DFT results

BEEF-vdW predicts that Ge$_2$SSe$_2$Te in P3m1, No. 156 (remark: doubtful: it relaxed to a cell whose proportions differ from the given one's by over 8%) has a formation energy of -0.1 eV/atom.
evGW@r2SCAN predicts that Li3BrICl in Cc (-0.75% biaxial strain in the (100) plane) has a computed smallest valence-to-conduction band gap at the same k-point of 7.576 eV.
r2SCAN predicts that CuGaPt$_2$ in I4/mmm, No. 139 has an average DOS within approximately ±0.2 eV of the Fermi level of 0.241 states/eV per atom, an average Fermi velocity of 10.04 10⁵ m/s, a direction-averaged Drude plasma frequency of 7.120 eV, an intraband plasma frequency ω$_p$ (E ∥ ab) of 6.244 eV, a free-carrier plasma energy in the c direction of 8.609 eV and a direction-averaged ρλ of 10.50 10⁻¹⁶ Ω m².
HSE06 gives AsCdNTh in R$\bar{3}$m, No. 166 (-1.5% uniaxial strain along [11-20]) a computed smallest valence-to-conduction band gap at the same k-point of 1.108 eV, a ΔE vs. the undeformed cell of 1.881 meV atom⁻¹ and a tension-positive uniaxial stress of -1.941 GPa.
PBEsol gives CdSe$_4$Sn$_3$ in P4/mmm, No. 123 a lowest q = 0 optical phonon frequency ν$_{opt}$ (minus sign if imaginary) of 21.62 cm⁻¹.
N12 predicts that Sr3AsCl3 in Pm-3m has an average volume per atom of 31 Å3/atom.
PBEsol predicts that B19 MoRh in Pmma (remark: without LO-TO splitting) has a highest Γ-point phonon frequency of 224 cm⁻¹.
SevenNet-l3i5+D3(BJ) (machine-learned potential) predicts that 1T-PtS$_2$ in P$\bar{3}$m1, No. 164 (-1.5% biaxial strain in the (10-10) plane) has an average volume per atom of 17 Å3/atom. Experiment gives unstrained PtS2 (P-3m1) a volume of 18.26 Å³/atom (diffraction).